| compound | space group | system | experiment | functional | mean atomic volume [Å³/atom] |
|---|---|---|---|---|---|
| cubic antiperovskite K3OI | - | - | volume = 29.49 Å³/atom (diffraction) | MACE-MPA-0 (machine-learned potential) | 31.9 |
| In3Al2P5 | I-4m2 | -2% biaxial strain in the (001) plane | - | rVV10 | 23.8 |